Computed values

Within HSE, NbSeI3 (P2/c, #13) is found to have a calculated band-gap energy of 1.52 eV.
Within HSE, MnTiF5 (P-1) is found to have a calculated band-gap energy of 3.38 eV.
Within HSE, VCd2BiO6 (Cmc21, #36) is found to have a calculated band-gap energy of 3.55 eV. As measured, VCd2BiO6 (Cmc21) has a band gap of 2.78 eV (powder, 295 K, diffuse reflectance).
ULu2O5 (Cm, #8) was studied in r²SCAN, where its calculated band-gap energy equals 0.54 eV.
Within r²SCAN, Ho4Ca3O9 (C2/m, #12) (remark: 4f levels left out) is found to have a calculated band-gap energy of 3.80 eV.
Within r2SCANh, NbBaKS4 (I-4, #82) is found to have a calculated band-gap energy of 2.81 eV.
CrMnLiF6 (P42nm, #102) was studied in HSE, where its calculated band-gap energy equals 4.76 eV.
Within PBE0, RbF3 (C2/m, #12) is found to have a calculated band-gap energy of 5.27 eV.
La2RbI5 (I4/mcm, #140) was studied in HSE, where its calculated band-gap energy equals 0.78 eV.
Within GGA-PBE, GaCr3 (Pm-3n, #223) is found to have a calculated band-gap energy of 0.00 eV.
Within HSE, La2GeI2 (P-4m2, #115) is found to have a calculated band-gap energy of 0.00 eV.
ZnCd3Te2Se2 (Pc, #7) was studied in HSE, where its calculated band-gap energy equals 1.65 eV.
Within r²SCAN, PbHfO3 (C2/m) is found to have a calculated band-gap energy of 2.36 eV. In the lab, PbHfO3 (perovskite, Pbam) shows a band gap of 3.4 eV (optical measurement).
Cs2S (P63/mmc, #194) was studied in r2SCAN+rVV10, where its calculated band-gap energy equals 2.72 eV.
SnCs2Se3 (C2/m, #12) was studied in HSE, where its calculated band-gap energy equals 2.78 eV.
Within r²SCAN, KPtSb (P63/mmc) is found to have a calculated band-gap energy of 0.00 eV.
InNaCs2P2 (Ibam, #72) was studied in HSEsol, where its calculated band-gap energy equals 1.95 eV.
Within r²SCAN, NiScSi (P-6m2, #187) is found to have a calculated band-gap energy of 0.00 eV.
LaCrS3 (Cmcm) was studied in r²SCAN, where its calculated band-gap energy equals 0.67 eV.
Li2GeC3Br4 (P3m1, #156) was studied in HSE, where its calculated band-gap energy equals 0.00 eV.
BeF2 (P-4m2, #115) was studied in GGA-PBE, where its calculated band-gap energy equals 7.92 eV.
Within r²SCAN, KSr4B3N6 (Im-3m) is found to have a calculated band-gap energy of 2.27 eV.
LiSi2BO6 (C2, #5) was studied in r²SCAN, where its calculated band-gap energy equals 6.13 eV.
Within r²SCAN, chalcopyrite NaPN2 (I-42d) is found to have a calculated band-gap energy of 5.30 eV.